{"compound": "AlCu₂Ni₂", "space_group": "#139", "system": "+2% biaxial strain in the (001) plane", "method": "DFT-r2SCAN", "lattice parameter along the a axis [Å]": 2.852, "unit-cell edge length c [Å]": 14.01, "crystallographic density Dx [g/cc]": 7.912, "mean NN distance [Å]": 2.442, "shortest center-to-vertex distance in the Al coordination polyhedron [Å]": 2.446, "maximum first-shell bond length around aluminum [Å]": 2.446}
{"compound": "Ba4CaTe5", "space_group": "R-3m", "method": "DFT-HSE06", "lattice parameter along the a axis [Å]": 4.884, "unit-cell edge length c [Å]": 59.95, "crystallographic density Dx [g/cc]": 4.937, "mean NN distance [Å]": 3.437}
{"compound": "CuRh₂Nb", "space_group": "#225", "method": "DFT-r2SCAN", "lattice parameter along the a axis [Å]": 6.102, "crystallographic density Dx [g/cc]": 10.59, "mean NN distance [Å]": 2.642}
{"compound": "Ca3PBr3", "space_group": "Pm-3m", "method": "DFT-r2SCAN", "lattice parameter along the a axis [Å]": 5.865, "crystallographic density Dx [g/cc]": 3.218, "mean NN distance [Å]": 2.933, "shortest center-to-vertex distance in the Ca coordination polyhedron [Å]": 2.933, "maximum first-shell bond length around calcium [Å]": 2.933}
{"compound": "LaYMn2Ru2P4", "space_group": "C222", "method": "DFT-r2SCAN", "lattice parameter along the a axis [Å]": 5.664, "lattice parameter b [Å]": 9.857, "unit-cell edge length c [Å]": 5.670, "crystallographic density Dx [g/cc]": 6.964, "mean NN distance [Å]": 2.450}
{"compound": "ZrMgN₂", "space_group": "#166", "system": "+1% biaxial strain in the (0001) plane", "method": "DFT-r2SCAN", "lattice parameter along the a axis [Å]": 3.245, "unit-cell edge length c [Å]": 15.31, "crystallographic density Dx [g/cc]": 5.123, "mean NN distance [Å]": 2.250, "shortest center-to-vertex distance in the Mg coordination polyhedron [Å]": 2.301, "maximum first-shell bond length around magnesium [Å]": 2.301}
{"compound": "epsilon-indium(II) selenide", "space_group": "#187", "system": "+1.5% uniaxial strain along [11-20]", "method": "r²SCAN+D3(BJ)", "lattice parameter along the a axis [Å]": 4.024, "unit-cell edge length c [Å]": 16.80, "crystallographic density Dx [g/cc]": 5.410, "mean NN distance [Å]": 2.643, "shortest center-to-vertex distance in the In coordination polyhedron [Å]": 2.643, "maximum first-shell bond length around indium [Å]": 2.787, "expt.": "unstrained InSe (P-6m2): a = 4.005, c = 16.64 Å (X-ray diffraction); unstrained InSe (rhombohedral, R3m): density 5.53 g/cm³"}
{"compound": "Mo₃S₃Se₂Te", "space_group": "#156", "system": "+1.6% uniaxial strain along [1-100]", "method": "r²SCAN+D3(BJ)", "lattice parameter along the a axis [Å]": 3.310, "unit-cell edge length c [Å]": 19.15, "crystallographic density Dx [g/cc]": 6.178, "mean NN distance [Å]": 2.482, "shortest center-to-vertex distance in the S coordination polyhedron [Å]": 2.406, "maximum first-shell bond length around sulfur [Å]": 2.442}
{"compound": "Fe2Co", "space_group": "I4/mmm", "system": "at 12 GPa", "method": "DFT-r2SCAN", "lattice parameter along the a axis [Å]": 2.783, "unit-cell edge length c [Å]": 8.444, "crystallographic density Dx [g/cc]": 8.662, "mean NN distance [Å]": 2.406, "shortest center-to-vertex distance in the Co coordination polyhedron [Å]": 2.406, "maximum first-shell bond length around cobalt [Å]": 2.406}
{"compound": "Pb₂SiGe₃", "space_group": "#8", "system": "at 4 GPa", "method": "DFT-r2SCAN", "lattice parameter along the a axis [Å]": 13.81, "lattice parameter b [Å]": 4.180, "unit-cell edge length c [Å]": 5.974, "crystallographic density Dx [g/cc]": 7.028, "mean NN distance [Å]": 2.460, "shortest center-to-vertex distance in the Ge coordination polyhedron [Å]": 2.356}
{"compound": "HfZrTa2Ge2", "space_group": "I4mm", "system": "+0.5% uniaxial strain along [110]", "method": "DFT-r2SCAN", "lattice parameter along the a axis [Å]": 3.873, "unit-cell edge length c [Å]": 14.79, "crystallographic density Dx [g/cc]": 11.63, "mean NN distance [Å]": 2.769, "shortest center-to-vertex distance in the Ge coordination polyhedron [Å]": 2.776, "maximum first-shell bond length around germanium [Å]": 2.814}
{"compound": "NiCo₃Rh₂", "space_group": "#12", "system": "+2% uniaxial strain along [001]", "method": "DFT-r2SCAN", "lattice parameter along the a axis [Å]": 8.412, "lattice parameter b [Å]": 2.589, "unit-cell edge length c [Å]": 7.360, "crystallographic density Dx [g/cc]": 10.10, "mean NN distance [Å]": 2.525, "shortest center-to-vertex distance in the Rh coordination polyhedron [Å]": 2.531}
{"compound": "Nb4C2SeSTe2", "space_group": "Cm", "system": "+1.5% biaxial strain in the (100) plane", "method": "r²SCAN+D3(BJ)", "lattice parameter along the a axis [Å]": 19.30, "lattice parameter b [Å]": 3.400, "unit-cell edge length c [Å]": 5.880, "crystallographic density Dx [g/cc]": 6.886, "mean NN distance [Å]": 2.429, "shortest center-to-vertex distance in the Se coordination polyhedron [Å]": 2.619}
{"compound": "Ba2LaNbO6", "space_group": "I4/m", "method": "DFT-HSE06", "lattice parameter along the a axis [Å]": 6.062, "unit-cell edge length c [Å]": 8.729, "crystallographic density Dx [g/cc]": 6.239, "mean NN distance [Å]": 2.187, "shortest center-to-vertex distance in the La coordination polyhedron [Å]": 2.368, "maximum first-shell bond length around lanthanum [Å]": 2.386}
{"compound": "TaAs (tantalum monoarsenide)", "space_group": "#109", "method": "DFT-r2SCAN", "lattice parameter along the a axis [Å]": 3.444, "unit-cell edge length c [Å]": 11.73, "crystallographic density Dx [g/cc]": 12.22, "mean NN distance [Å]": 2.612, "average distance from Ta to its 6 nearest neighbors [Å]": 2.618, "expt.": "a = 3.435, c = 11.641 Å (body-centred tetragonal NbAs type, literature crystal structure determination)"}
{"compound": "SrGeN₂", "space_group": "#122", "method": "DFT-r2SCAN", "lattice parameter along the a axis [Å]": 5.657, "unit-cell edge length c [Å]": 7.192, "crystallographic density Dx [g/cc]": 5.433, "mean NN distance [Å]": 2.057}
{"compound": "InZn₃ScO₆", "space_group": "#160", "method": "DFT-r2SCAN", "lattice parameter along the a axis [Å]": 3.357, "unit-cell edge length c [Å]": 41.91, "crystallographic density Dx [g/cc]": 5.505, "mean NN distance [Å]": 1.989}
{"compound": "ZnO (zinc monoxide)", "space_group": "#186", "system": "-0.5% biaxial strain in the (11-20) plane", "method": "DFT-HSE06", "lattice parameter along the a axis [Å]": 3.227, "unit-cell edge length c [Å]": 26.21, "crystallographic density Dx [g/cc]": 5.688, "mean NN distance [Å]": 1.975, "shortest center-to-vertex distance in the Zn coordination polyhedron [Å]": 1.972, "maximum first-shell bond length around zinc [Å]": 1.978, "expt.": "unstrained ZnO (phase not stated): density 5.68 g/cm³ (single crystal, hexagonal, class 6mm)"}
{"compound": "ZnSr₂PAs", "space_group": "#11", "method": "DFT-HSE06", "lattice parameter along the a axis [Å]": 7.525, "lattice parameter b [Å]": 4.227, "unit-cell edge length c [Å]": 9.242, "crystallographic density Dx [g/cc]": 4.097, "mean NN distance [Å]": 2.598, "lattice parameter β (conventional cell) [deg]": 107.2}
{"compound": "Au₂RuZr", "space_group": "#123", "method": "DFT-r2SCAN", "lattice parameter along the a axis [Å]": 3.920, "unit-cell edge length c [Å]": 4.396, "crystallographic density Dx [g/cc]": 14.41, "mean NN distance [Å]": 2.772}
{"compound": "In₃Hg₃As₂PSe₃", "space_group": "#8", "method": "DFT-r2SCAN", "lattice parameter along the a axis [Å]": 7.454, "lattice parameter b [Å]": 12.91, "unit-cell edge length c [Å]": 7.516, "crystallographic density Dx [g/cc]": 6.634, "mean NN distance [Å]": 2.570, "lattice parameter β (conventional cell) [deg]": 109.3}
{"compound": "TiZrHfSe₆", "space_group": "#149", "system": "at 1 GPa", "method": "r²SCAN+D3(BJ)", "lattice parameter along the a axis [Å]": 6.375, "unit-cell edge length c [Å]": 6.022, "crystallographic density Dx [g/cc]": 6.201, "mean NN distance [Å]": 2.591, "shortest center-to-vertex distance in the Ti coordination polyhedron [Å]": 2.572, "maximum first-shell bond length around titanium [Å]": 2.572}
{"compound": "Ir₇Fe", "space_group": "#225", "method": "DFT-r2SCAN", "remark": "not the ground state", "lattice parameter along the a axis [Å]": 7.664, "crystallographic density Dx [g/cc]": 20.68, "mean NN distance [Å]": 2.710}
{"compound": "monoclinic GeAs", "space_group": "C2/m", "method": "r²SCAN+D3(BJ)", "lattice parameter along the a axis [Å]": 15.91, "lattice parameter b [Å]": 3.783, "unit-cell edge length c [Å]": 9.589, "crystallographic density Dx [g/cc]": 5.222, "mean NN distance [Å]": 2.446, "lattice parameter β (conventional cell) [deg]": 102.7, "expt.": "density 5.37 g/cm³ (SiAs type, directly measured density)"}
{"compound": "Ti6N2O", "space_group": "P-31m", "method": "DFT-r2SCAN", "lattice parameter along the a axis [Å]": 5.168, "unit-cell edge length c [Å]": 4.767, "crystallographic density Dx [g/cc]": 4.988, "mean NN distance [Å]": 2.097}
{"compound": "Al₂In₄AsSb₅", "space_group": "#156", "system": "-1% biaxial strain in the (0001) plane", "method": "DFT-r2SCAN", "lattice parameter along the a axis [Å]": 4.451, "unit-cell edge length c [Å]": 22.13, "crystallographic density Dx [g/cc]": 5.236, "mean NN distance [Å]": 2.698, "shortest center-to-vertex distance in the As coordination polyhedron [Å]": 2.640, "maximum first-shell bond length around arsenic [Å]": 2.697}
{"compound": "RbKCaH4", "space_group": "I4mm", "method": "DFT-r2SCAN", "lattice parameter along the a axis [Å]": 4.441, "unit-cell edge length c [Å]": 14.48, "crystallographic density Dx [g/cc]": 1.962, "mean NN distance [Å]": 2.409}
{"compound": "LiInO2", "space_group": "R-3m", "method": "DFT-HSE06", "lattice parameter along the a axis [Å]": 3.175, "unit-cell edge length c [Å]": 14.97, "crystallographic density Dx [g/cc]": 5.860, "mean NN distance [Å]": 2.201}
{"compound": "ZrSSe", "space_group": "#156", "method": "r²SCAN+D3(BJ)", "lattice parameter along the a axis [Å]": 3.728, "unit-cell edge length c [Å]": 6.013, "crystallographic density Dx [g/cc]": 4.641, "mean NN distance [Å]": 2.604, "average distance from Zr to its 6 nearest neighbors [Å]": 2.626}
{"compound": "SrBa₂S₃", "space_group": "#71", "method": "DFT-PBEsol", "lattice parameter along the a axis [Å]": 4.389, "lattice parameter b [Å]": 6.239, "unit-cell edge length c [Å]": 13.21, "crystallographic density Dx [g/cc]": 4.209, "mean NN distance [Å]": 3.070}
{"compound": "FeV₅", "space_group": "#65", "method": "DFT-r2SCAN", "lattice parameter along the a axis [Å]": 4.149, "lattice parameter b [Å]": 8.834, "unit-cell edge length c [Å]": 4.095, "crystallographic density Dx [g/cc]": 6.871, "mean NN distance [Å]": 2.500}
{"compound": "Ga3AlP2Sb2", "space_group": "P3m1", "system": "-1% uniaxial strain along [11-20]", "method": "DFT-r2SCAN", "lattice parameter along the a axis [Å]": 4.090, "unit-cell edge length c [Å]": 13.57, "crystallographic density Dx [g/cc]": 4.606, "mean NN distance [Å]": 2.444, "shortest center-to-vertex distance in the Sb coordination polyhedron [Å]": 2.567, "maximum first-shell bond length around antimony [Å]": 2.652}